Computed values

## Pt3Te2 (space group R32)
r2SCAN+rVV10 results
remark: with spin-orbit coupling
energy above competing phases: 83 meV/atom

## La2Pd3Ge5 (space group Ibam), (021) surface
r2SCAN results
work function: 4.0 eV

## Ruddlesden–Popper SrDy₂Al₂O₇, (0 0 1) face
HSE06, with the vacuum from r2SCAN results
remark: 4f levels left out
electron affinity by HSE06: 0.30 eV
ionisation energy by HSE06 at the most stable face: 5.82 eV

## β-TlB₃O₅
DD-r2SCANH with spin-orbit coupling results
excess of the least direct gap over the band gap by DD-r2SCANH: 0.20 eV

## Ag₂O₃ (space group Fdd2)
HSE06 results
theoretical band gap: 1.8 eV

## NaBe6Sc4Si12O36 (space group P6/m), (0001) surface
r2SCAN results
surface energy: 1.6 J/m²

## Cd₉Te₇Se₂ (space group P4̄m2)
HSE06 results
theoretical least direct gap: 1.25 eV

## TlSr₂TaO₆ (space group P2₁/c), (0 1 1) face
r2SCAN results
surface energy: 1.2 J/m²

## FeGaAlSe₄ (space group P222)
HSE06 results
theoretical least direct gap: 2.43 eV
theoretical band gap with spin-orbit coupling: 2.41 eV

## Tl₂Ge₆S₇ (space group Cm)
vdW-DF3-opt2 results
density: 5.35 g/cm³
energy above competing phases: 48 meV/atom

## PbO (space group Pbcm)
HSE06 results
theoretical least direct gap: 3.62 eV
theoretical band gap with spin-orbit coupling: 3.08 eV
density: 8.51 g/cm³
energy above competing phases: 19 meV/atom
measured: band gap = 2.7 eV (β-PbO massicot, orthorhombic), density = 9.6 g/cm³ (β, orthorhombic (massicot)); PbO (P4/nmm): smallest direct gap = 2.84 eV (300 K, optical absorption)

## TiO₂ (space group Pm3̄m), (3 1 0) face
r2SCAN+rVV10 results
surface energy: 1.2 J/m²
measured: TiO2 (rutile, P42/mnm): mean surface energy = 2.2 J/m² (surface enthalpy)

## CuV₃O₈ (space group P1̄)
r2SCAN+rVV10 results
remark: with most of the surface rearranged
elongation of the equilibrium shape: 1.17
flatness of the equilibrium shape: 1.68
share of the equilibrium shape on its main form of face: 44 %
mean surface energy of the equilibrium shape: 0.41 J/m²
formation energy of a 5 nm particle: -2.207 eV per atom
sphericity of the equilibrium shape: 0.81

## LaAcO₃ (space group P3m1)
r2SCAN+rVV10 results
volume: 17 Å³ per atom

## CuGa₁₅As₁₅At (space group Cm)
r2SCANh results
energy above competing phases: 60 meV/atom

## Mg₄N₂Te (space group Fd3̄m)
r2SCAN+rVV10 results
net magnetic moment: 0.0 μB per atom